Computed values

alpha-Si3N4, -1.2% equibiaxial strain in (0001) by r²SCAN -> mean electronic relative permittivity 4.015; vs lab value: unstrained Si3N4 (P63/m): electronic permittivity 4